Compound & Symmetry & Case & Method & Remark & Result & lab value \\
\hline
ZrTiSi$_4$ & Amm2, no. 38 & biaxially strained by +1% in the (001) plane & PW91 & - & N(E) within ~0.2 eV of E$_F$ 0.243 states/eV per atom & - \\
Ag$_3$Cu$_3$Sn$_2$ & R3m, no. 160 & lattice parameters set to Ni$_3$Cu$_3$Sn$_2$ values & DFT (PBE) & - & N(E) within ~0.2 eV of E$_F$ 0.195 states/eV per atom & - \\
rock-salt HfN & Fm-3m & -2.4% biaxial strain in the (001) plane, other dimensions held & DFT (PBEsol) & - & N(E) within ~0.2 eV of E$_F$ 0.292 states/eV per atom; ⟨v$_F$⟩ 11.12 10⁵ m/s & - \\
rock-salt AgF & Fm-3m & -0.5% biaxial strain in the (110) plane & r2SCAN meta-GGA & doubtful & N(E) within ~0.2 eV of E$_F$ 0.093 states/eV per atom & - \\
NbTiSi2 & P-6m2 & - & WC & - & N(E) within ~0.2 eV of E$_F$ 0.494 states/eV per atom; ⟨v$_F$⟩ 5.613 10⁵ m/s & - \\
NbSnS$_2$Se$_2$ & - & two-dimensional crystal & DFT-LDA & - & N(E) within ~0.2 eV of E$_F$ 0.457 states/eV per atom & - \\
YCo$_4$Si & P$\bar{6}$m2, no. 187 & - & r2SCAN meta-GGA & - & N(E) within ~0.2 eV of E$_F$ 0.723 states/eV per atom; spin polarization near E$_F$ -41.88 %; maximum local spin moment 1.841 μ_B & YCo4Si (hexagonal CaCu5-type, P6/mmm): ordered moment = 0.56 μB (for Co, 5 K, powder neutron diffraction) \\
α-Pt$_2$Si & - & - & DFT (PBE) & - & N(E) within ~0.2 eV of E$_F$ 0.254 states/eV per atom; ⟨v$_F$⟩ 10.46 10⁵ m/s; direction-averaged Drude plasma frequency 7.047 eV; in-plane Drude plasma frequency 5.907 eV; Drude plasma energy ħω_p along the c axis 8.899 eV; ρ × λ (directional average) 11.24 10⁻¹⁶ Ω m² & - \\